Calculated properties

Formula; Symmetry; Theory; Remark; Result; experiment
rock-salt NaF; Fm-3m; PBE+D4; -; "G_VRH 31.19 GPa; Hill Young's modulus EH 76.89 GPa; C11 99.44 GPa; C12 22.15 GPa; C44 27.02 GPa"; shear modulus 30.7 GPa, Young's modulus 76 GPa, C11 97 GPa (NaCl type, single crystal, 300 K), C12 25 GPa (rock-salt), C44 28.1 GPa (295 K)
zinc-blende Si₀.₅Ge₀.₅; -; PET-MAD-S 1.6 (machine-learned potential); -; "G_VRH 47.42 GPa; Hill Young's modulus EH 118.3 GPa; ΔE relative to P3m1 -12.17 meV atom⁻¹"; -
Pd2Co3; I4/mmm; EAM (force field); -; "G_VRH 57.79 GPa; Hill Young's modulus EH 157.2 GPa; C11 280.6 GPa; C12 122.6 GPa; C13 171.1 GPa; C33 202.2 GPa"; -
BiSbTe₂; P3m1, trigonal; PBE+D3(BJ); doubtful; "G_VRH 26.60 GPa; Hill Young's modulus EH 66.00 GPa; C11 81.73 GPa; C12 19.92 GPa; C13 30.81 GPa; C33 57.32 GPa"; -
α-Ge; -; GFN1-xTB (tight binding); -; "G_VRH 32.58 GPa; Hill Young's modulus EH 84.52 GPa; C11 103.7 GPa; C12 52.20 GPa; C44 38.12 GPa; ν (Hill average) 0.297"; shear modulus 52 GPa (diamond cubic, 300 K, square root of c44(c11-c12)/2 from single-crystal constants), Young's modulus 131.7 GPa (298 K), C11 124 GPa (diamond, 298 K, ultrasound), C12 48 GPa (cubic, single crystal, 298 K), C44 67.3 GPa (single crystal, 298 K), Poisson's ratio 0.278 (cubic)
HfSnO₄; Cmmm, orthorhombic; PBE; -; "G_VRH 90.84 GPa; Hill Young's modulus EH 233.2 GPa"; -
PbSrNb₂O₆; P4/mmm, tetragonal; SevenNet-0 (machine-learned potential); -; "G_VRH 59.15 GPa; Hill Young's modulus EH 158.9 GPa; C11 308.9 GPa; C12 100.8 GPa; C13 98.25 GPa; C33 309.8 GPa"; -
Ti₂MnRh; P4/mmm, tetragonal; PET-OMat-S (machine-learned potential); -; "G_VRH 78.58 GPa; Hill Young's modulus EH 206.4 GPa; C11 314.3 GPa; C12 110.6 GPa; C13 121.8 GPa; C33 324.6 GPa"; -
ordered Sn₁.₅Ge₁.₅N₄; R3, rhombohedral; PBE; -; "G_VRH 58.63 GPa; Hill Young's modulus EH 151.6 GPa; C11 212.1 GPa; C12 74.64 GPa; C13 65.79 GPa"; -
wurtzite InP; P63mc; SevenNet-l3i5 (machine-learned potential); -; "G_VRH 35.39 GPa; Hill Young's modulus EH 88.80 GPa; C11 111.9 GPa; C12 37.53 GPa; C13 33.63 GPa; C33 109.3 GPa"; InP (F-43m): shear modulus 34.3 GPa (isotropic average of measured elastic constants), Young's modulus 89 GPa
cubic GeTe; Fm-3m; PBEsol; -; "G_VRH 46.44 GPa; Hill Young's modulus EH 109.2 GPa; C11 174.7 GPa; C12 -3.02 GPa; C44 29.14 GPa"; "GeTe (R3m): shear modulus 23.4 GPa (ultrasonic pulse-echo time of flight); GeTe (rhombohedral, R3m): Young's modulus 58.5 GPa (ceramic, 300 K, derived from ultrasonic sound velocities)"
Sc₂NF₂Br; P6̄m2, hexagonal; PET-MAD-S 1.6 (machine-learned potential); -; "G_VRH 48.42 GPa; Hill Young's modulus EH 126.0 GPa; C11 228.0 GPa; C12 107.6 GPa; C13 37.80 GPa; C33 164.3 GPa"; -